Calculated properties

Compound & Space group & System & Method & Remark & Calculated band-gap energy [eV] & expt. \\
\hline
K$_2$HfF$_4$Cl$_2$ & C2/m, #12 & - & DD-PBE0 & - & 9.89 & - \\
YNbO$_4$ & P2/c, #13 & - & DFT-r2SCAN & - & 3.86 & YNbO4 (C2/c): band gap = 4.1 eV \\
SnCd$_5$Se$_5$Te & P3m1, #156 & in the SnGe$_5$Se$_5$Te lattice & DFT-HSE06 & - & 0.00 & - \\
rock-salt TiN & - & -1% isotropic strain within the (111) plane & LAK & - & 0.00 & unstrained TiN (rock-salt (B1), Fm-3m): band gap = 0 eV (a metal, no gap) \\
Ti$_2$TaZn & P4/mmm, #123 & - & DFT-HSE06 & - & 0.00 & - \\
TaMo$_2$N & C2/m, #12 & - & DFT-HSE06 & - & 0.00 & - \\
Sr$_3$SSe$_2$ & Immm, #71 & - & DFT (LDA) & - & 1.93 & - \\
Mn$_2$Ge & P6$_3$/mmc, #194 & +0.5% isotropic strain within the (0001) plane & DFT-PBEsol & - & 0.00 & - \\
Al3N2As & P63mc & - & sX-LDA & - & 0.00 & - \\
VWIrPt & Pmmm, #47 & in the VWIrNi lattice & WC & - & 0.00 & - \\
MgPb$_3$SnS$_5$ & R3m, #160 & uniaxially strained by -3.6% along [0001] & LDA (VWN) & doubtful: the gap is so narrow that the bands may be crossed or inverted & 0.13 & - \\
LiCuInGaTe$_4$ & I$\bar{4}$, #82 & - & DD-PBE0 & - & 1.48 & - \\
Ca$_3$Y$_2$LuRh$_6$ & Cmmm, #65 & - & DFT-HSE06 & - & 0.00 & - \\
LiAlSiO$_4$ & I$\bar{4}$, #82 & - & DFT-HSE06 & - & 7.14 & - \\
MnMo$_4$ & R$\bar{3}$m, #166 & - & DFT (LDA) & not the ground state & 0.00 & - \\
anti-Ruddlesden-Popper Ca$_4$Sb$_2$O & - & - & HSEsol & - & 1.54 & - \\
PbO & P6$_3$/mmc, #194 & in the BaO lattice & DFT-HSE06 & - & 0.39 & unstrained PbO (phase not stated): band gap = 1.9 eV (298 K) \\
BSe & R$\bar{3}$m, #166 & - & HSE06+D3(BJ) & - & 2.46 & - \\
TiAs$_2$O$_6$F$_2$ & P$\bar{3}$, #147 & - & SCAN0 & - & 5.84 & - \\
Au3VSe4 & P-43m & +1.5% biaxial strain in the (110) plane, other dimensions held & DFT-HSE06 & - & 1.15 & - \\
Ga$_5$N$_2$As$_2$Sb & R3m, #160 & +1% isotropic strain within the (0001) plane & DFT-HSE06 & - & 0.00 & - \\
Cs$_2$K$_3$NaH$_4$Br$_2$ & Amm2, #38 & - & WC & - & 2.54 & - \\
YTaN$_2$O & Pmc2$_1$, #26 & - & WC & - & 1.37 & YTaN2O (alloy, Pnma): band gap = 2.1 eV (diffuse reflectance) \\
Pd2AuZn3 & P4/mmm & at 10 GPa & OFR2 & - & 0.00 & - \\
1T-PdSe$_2$ & - & ε = +2% along [0001], all other strain components zero & DFT-HSE06 & - & 0.00 & unstrained PdSe2 (layered pentagonal, Pbca): band gap = 0.5 eV (optical transmission and reflection) \\
Al$_2$AsSb & P3m1, #156 & +0.5% isotropic strain within the (0001) plane & PBE0 & - & 1.52 & - \\
NaYRuH$_6$ & F$\bar{4}$3m, #216 & -2.4% isotropic strain within the (111) plane & GLLB-SC & - & 4.74 & - \\
Ga2SeS & P1 & - & r2SCANh & - & 2.24 & - \\
In4GaAs2Sb3 & R3m & - & r2SCAN+D3(BJ)+SOC & - & 0.00 & - \\
NaSnGaF$_6$ & P312, #149 & - & DFT-r2SCAN & - & 4.12 & - \\
RbKAuSb & Ama2, #40 & - & DFT-HSE06 & - & 1.61 & - \\
InAlPAs & P3m1, #156 & under 2 GPa & DFT-HSE06 & - & 2.16 & - \\